Computed values

cubic Co2CrGa [Fm-3m, #225] was studied in r2SCAN, where its average volume per atom equals 11.4 Å³ per atom. When Co2CrGa (Fm-3m) is measured, the volume is 12.23 Å³/atom (diffraction).
orthorhombic In2O6SnZn [Ibca, #73] was studied in r2SCAN+rVV10, where its average volume per atom equals 12.3 Å³ per atom.